Calculated properties

B20 CoSi (P213) by r²SCAN+rVV10 -> E$_{form}$ -0.50 eV atom⁻¹ [measured: formation enthalpy -100.4 kJ/mol (298 K)]
Li$_2$ZnNb$_4$O$_{12}$ (P1) by r2SCAN -> E$_{form}$ -2.70 eV atom⁻¹
LuTa$_3$O$_9$ (P2$_1$/m) by r²SCAN+rVV10 -> E$_{form}$ -3.33 eV atom⁻¹
Ga$_2$MoO$_6$ (P4$_2$/mnm) by HSE06 -> E$_{form}$ -1.82 eV atom⁻¹
CsAlS2 (C2/c) by r²SCAN+rVV10 -> E$_{form}$ -1.56 eV atom⁻¹
Pr$_2$W$_3$O$_{12}$ (C2/c) by HSE06 -> E$_{form}$ -2.65 eV atom⁻¹
SrTi(PO$_4$)$_2$ (C2/c) by HSE06 -> E$_{form}$ -2.85 eV atom⁻¹
SmAlO3 (Pnma) by PBE0 -> E$_{form}$ -3.46 eV atom⁻¹ [measured: formation enthalpy -1790 kJ/mol (perovskite, 298 K)]
stannite-type Cu$_2$CdGeTe$_4$ by HSE06 -> E$_{form}$ -0.30 eV atom⁻¹
Sc$_2$TiO$_5$ (Cmc2$_1$) by r2SCAN -> E$_{form}$ -3.66 eV atom⁻¹
Ag$_2$CdSiS$_4$ (Pmn2$_1$) by r2SCAN -> E$_{form}$ -0.58 eV atom⁻¹
Ni$_2$Si(P$_2$O$_7$)$_2$ (C2/c) by r²SCAN+U -> E$_{form}$ -2.35 eV atom⁻¹
ordered NaIn$_{0.5}$Al$_{0.5}$Te$_2$ (I-4) by r2SCAN -> E$_{form}$ -0.80 eV atom⁻¹
ZrTi$_2$N$_4$ (Cmcm) by r2SCAN -> E$_{form}$ -1.73 eV atom⁻¹
Nb$_3$P$_2$ (Pnma) by r²SCAN+rVV10 -> E$_{form}$ -0.99 eV atom⁻¹
BaY$_2$ZnO$_5$ (I4/mcm) by r2SCAN -> E$_{form}$ -3.13 eV atom⁻¹
bcc Bi by r²SCAN+rVV10 -> E$_{form}$ 0.19 eV atom⁻¹
CdZn2S3 (Cmc21) by HSE06 -> E$_{form}$ -0.90 eV atom⁻¹
Ba$_2$LaMn$_2$O$_7$ (I4/mmm) by r2SCAN -> E$_{form}$ -2.85 eV atom⁻¹
V5GeB2 (I4/mcm) by r²SCAN+rVV10 -> E$_{form}$ -0.70 eV atom⁻¹
zinc-blende GaP (F-43m) by B3LYP -> E$_{form}$ -0.55 eV atom⁻¹ [measured: formation enthalpy -100 kJ/mol (298 K, thermochemical tables)]
MnV(P2O7)2 (P1) by r²SCAN+U -> E$_{form}$ -2.34 eV atom⁻¹
Ti$_2$NCl$_2$ MXene by rev-vdW-DF2 -> E$_{form}$ -1.86 eV atom⁻¹
Ruddlesden-Popper SrSm$_2$Al$_2$O$_7$ by r²SCAN0 -> E$_{form}$ -3.61 eV atom⁻¹